Simulation summary

At the rMS-RPBEl level, BaPb2Te3 (barium lead telluride) (P-3m1) ((0001)-plane biaxial strain: -0.5%) shows a volume of 38.0 Å³/atom. According to r2SCAN+D3(BJ), 3R-Lu2CCl2 has a volume of 20.1 Å³/atom. According to DFT-PBEsol, Sn2Se3 (R-3) has a volume of 27.7 Å³/atom. At the DFT-HSE06 level, AgGaS2 (silver thiogallate) (P-4m2) shows a volume of 21.6 Å³/atom. Measurements on AgGaS2 (I-42d) find a volume of 21.15 Å³/atom (diffraction). At the DFT-HSE06 level, zinc blende SiGe shows a volume of 21.3 Å³/atom. According to DFT-PBEsol, Hf2OCl5 (I4/mmm) has a volume of 26.8 Å³/atom. At the MACE-MPA-0 (machine-learned potential) level, CrAg3S4 (chromium silver sulfide) (P-43m) shows a volume of 29.9 Å³/atom. According to DFT-PBEsol, the Nb-Ti-Mo compound Nb2TiMo (P4/mmm) has a volume of 16.6 Å³/atom. According to DFT-HSE06, the Y-Ag-Pb compound YAg2Pb2 (I4/mmm) has a volume of 25.3 Å³/atom. According to DFT-r2SCAN, AuCu3-type LaPd3 has a volume of 18.5 Å³/atom. In experiments on it, the volume is 18.85 Å³/atom (diffraction). At the MACE-MPA-0 (machine-learned potential) level, CoAl6Ge2 (P-62m) (P-62m order with 42% unlike pairs) shows a volume of 16.6 Å³/atom. According to r2SCAN+SOC, the Hf-Ta-In compound Hf3Ta3In2 (I4mm) has a volume of 20.2 Å³/atom. At the DFT-r2SCAN level, LaRu2Si (lanthanum ruthenium silicide) (Cmcm) (under an applied pressure of 8 GPa) shows a volume of 18.1 Å³/atom. At the SCAN+rVV10 level, MgAl2SnO6 (magnesium aluminum tin oxide) (P-3m1) (under an applied pressure of 1.5 GPa) shows a volume of 10.8 Å³/atom. At the PET-OMAD-S (machine-learned potential) level, SnGe2C4Si (I-42m) shows a volume of 12.4 Å³/atom. According to DFT (LDA), the Mn-Ni-Pd compound Mn2NiPd (P4/nmm) (remark: not the ground state; doubtful: it relaxed to a cell whose proportions differ from the given one's by over 8%) has a volume of 11.2 Å³/atom. At the DFT-r2SCAN level, ScTi3Si2 (scandium titanium silicide) (Fmm2) shows a volume of 16.5 Å³/atom. At the SevenNet-0 (machine-learned potential) level, Zn2PtO4 (zinc platinum oxide) (Cmmm) shows a volume of 11.9 Å³/atom. At the SG4 level, NiSiP2 (Ima2) shows a volume of 16.5 Å³/atom. According to DFT-HSE06, the Sr-Mg-Ag compound SrMgAg5 (I-4m2) has a volume of 21.3 Å³/atom. At the DFT-r2SCAN level, Si4CSn3 (Cm) (under an applied pressure of 0.5 GPa) shows a volume of 21.6 Å³/atom. According to GAM, Hg4ZnSeTe4 (R3m) has a volume of 36.5 Å³/atom. According to MACE-MPA-0 (machine-learned potential), NaCrSe2 (sodium chromium selenide) (P-3m1) (under an applied pressure of 3 GPa) has a volume of 20.2 Å³/atom. Experiment gives NaCrSe2 (R-3m) at ambient pressure a volume of 20.50 Å³/atom (300 K, diffraction). At the PET-OMat-S (machine-learned potential) level, PbTi3O7 (lead titanium oxide) (P21/m) (uniaxial strain ∥ [010]: +3%) shows a volume of 12.7 Å³/atom.